Computed values

Calculations on ordered PdGe$_{0.5}$Si$_{0.5}$ (P2$_1$/m, #11) with PBEsol yield a V/N of 15.2 Å3/atom.
Calculations on Hf2NiCu (Amm2) (+0.8% biaxial strain in the (010) plane) with PET-OMat-S (machine-learned potential) yield a V/N of 16.7 Å3/atom.
With PBE, we obtain for Ga3 P1 Sb2 (P3m1, #156) a V/N of 26.9 Å3/atom.
Calculations on C2 N2 Ta3 V1 (P3m1, #156) with PBEsol yield a V/N of 10.4 Å3/atom.
With PET-MAD-S 1.6 (machine-learned potential), we obtain for ordered In$_{0.5}$Ga$_{0.5}$Sb (P3m1, #156) (-2% biaxial strain in the (10-10) plane) a V/N of 31.2 Å3/atom.
Calculations on high quartz (silicon(IV) oxide) with PBEsol yield a V/N of 14.0 Å3/atom. Measurements on it find a volume of 13.23 Å³/atom (diffraction).
With BLYP, we obtain for AgAu4In (P-6m2) a V/N of 20.4 Å3/atom.
Calculations on Al2 B1 N3 (P3m1, #156) (at 2 GPa) with PBEsol yield a V/N of 9.0 Å3/atom.
Calculations on Al1 B1 N1 Sb1 (Cm, #8) (-0.75% uniaxial strain along [010]) with SevenNet-0 (machine-learned potential) yield a V/N of 16.3 Å3/atom.
Calculations on K1 La1 O6 Sn2 (P4/mmm, #123) with LDA yield a V/N of 13.1 Å3/atom.
With PBEsol, we obtain for Fe4Co2PtNi (Amm2) a V/N of 11.6 Å3/atom.
Calculations on BaFeO3 (Pm-3m) (spins alternating (111) planes) with PBEsol yield a V/N of 11.8 Å3/atom. Experimentally, BaFeO3 (R3m) has a volume of 13.08 Å³/atom (293 K, diffraction).
With PBE, we obtain for 2H-copper aluminum dioxide a V/N of 10.2 Å3/atom. As measured, it has a volume of 9.99 Å³/atom (diffraction).
With PBEsol, we obtain for GaAlN2 (P3m1) (at 5 GPa) a V/N of 10.7 Å3/atom.
With PBE, we obtain for B3 C1 Mn1 (P2$_1$/c, #14) a V/N of 7.2 Å3/atom.
With rev-vdW-DF2, we obtain for Bi2 Mn1 Te4 (R$\bar{3}$m, #166) (+1.5% biaxial strain in the (0001) plane) a V/N of 32.0 Å3/atom. When unstrained Bi2 Mn1 Te4 (R-3m) is measured, the volume is 31.69 Å³/atom (diffraction).
Calculations on Ca6 Co1 Ni1 O12 Ti2 (R32, #155) with rigid-ion Morse (force field) yield a V/N of 12.2 Å3/atom.
Calculations on Bi1 Sn1 (I$\bar{4}$m2, #119) (+1.2% biaxial strain in the (100) plane) with PET-OMat-S (machine-learned potential) yield a V/N of 31.9 Å3/atom.
Calculations on Ba1 Hf1 O7 Ti2 (Imma, #74) (at 4 GPa) with MACE-MPA-0 (machine-learned potential) yield a V/N of 12.4 Å3/atom.
With PBEsol, we obtain for Au2 Cu1 In1 Sn4 (P2/m, #10) a V/N of 22.9 Å3/atom.
With PBE, we obtain for C8 Pb1 Si7 (P3m1, #156) a V/N of 11.4 Å3/atom.
Calculations on beta-disodium disulfide (-0.5% biaxial strain in the (0001) plane) with PBE yield a V/N of 22.7 Å3/atom. In the lab, unstrained NaS (R-3m) shows a volume of 26.23 Å³/atom (diffraction).
Calculations on B1 C1 Co1 (P$\bar{6}$m2, #187) with PBE yield a V/N of 7.8 Å3/atom.
Calculations on F10 Ge3 Hf1 (Pmmm, #47) with AM05 yield a V/N of 11.9 Å3/atom.
Calculations on ordered TaAs$_{0.5}$P$_{0.5}$ (Imm2, #44) (+3% uniaxial strain along [010]) with PBE yield a V/N of 16.9 Å3/atom.
With optB86b-vdW, we obtain for ordered Sn$_{0.75}$Si$_{0.25}$C (P$\bar{4}$3m, #215) (-2.4% biaxial strain in the (001) plane) a V/N of 14.2 Å3/atom.
With PET-OMat-S (machine-learned potential), we obtain for L11 NiCu (R$\bar{3}$m, #166) (+1% biaxial strain in the (0001) plane) a V/N of 11.3 Å3/atom.
Calculations on In1 N2 P1 (P3m1, #156) with PET-OMAD-S (machine-learned potential) yield a V/N of 14.0 Å3/atom.
Calculations on BaHgGeSe4 (Ama2) with PET-MAD-S 1.6 (machine-learned potential) yield a V/N of 30.7 Å3/atom. Experimentally, it has a volume of 29.65 Å³/atom (153 K, diffraction).
Calculations on Nb2CN (R-3m) (-1% biaxial strain in the (10-10) plane) with SevenNet-0 (machine-learned potential) yield a V/N of 11.2 Å3/atom.
With PBE, we obtain for N5 Nb3 Ti2 (R$\bar{3}$m, #166) (+0.5% biaxial strain in the (11-20) plane) a V/N of 10.4 Å3/atom.
Calculations on wurtzite GaN (P63mc) with GFN1-xTB (tight binding) yield a V/N of 13.0 Å3/atom. As measured, it has a volume of 11.52 Å³/atom (diffraction).